First-principles data

vdW-DF2 predicts that Y4As3N in Pm-3m (remark: doubtful: the cell and its end members may not have kept one structure) has a mixing energy relative to YN and YAs in the Fm-3m structure of 294.3 meV/atom.
WC predicts that Ti6PtIn in Pm-3 has a calculated band gap of 0.00 eV.
PET-MAD-S 1.6 (machine-learned potential) gives ordered Ir3Si0.5Ge0.5 in I-42m (+1.5% uniaxial strain parallel to [001]) (remark: without LO-TO splitting) a top zone-centre optical mode of 364 1/cm.
HSE06 predicts that IrAgK2Cl6 in P-3m1 (ε = +1% along [1-100], all other strain components zero) has a calculated band gap of 3.48 eV.
PET-OMAD-S (machine-learned potential) predicts that ordered KAl0.5Ga0.5Se2 in I-4 has a largest normal-mode wavenumber at the simulation cell's Brillouin-zone center of 362.3 1/cm and a mixing energy relative to KGaSe2 and KAlSe2 in the I-42d structure of 0.445 meV/atom.
PBEsol gives V2Mg3O8 in Cmce ((100)-plane biaxial strain: +1%) a lowest optical phonon frequency at Γ (imaginary shown as negative) of 137.3 1/cm, an ε_∞ (isotropic average) of 3.785 and a long-wavelength refractive index n_∞ averaged over polarisation directions of 1.945.
vdW-DF3-opt1 predicts that Ni2PtPdTe8 in C2/m has an electronic density of states near the Fermi level (within about 0.4 eV) of 0.518 states/eV per atom.
rev-vdW-DF2 gives NbCuO3 in C2/m ((001)-plane biaxial strain: +2.4%) a calculated lowest direct band-gap energy E_dir of 1.002 eV. In experiments on unstrained NbCuO3 (C2/m), the smallest direct gap is 2.09 eV (powder, diffuse reflectance).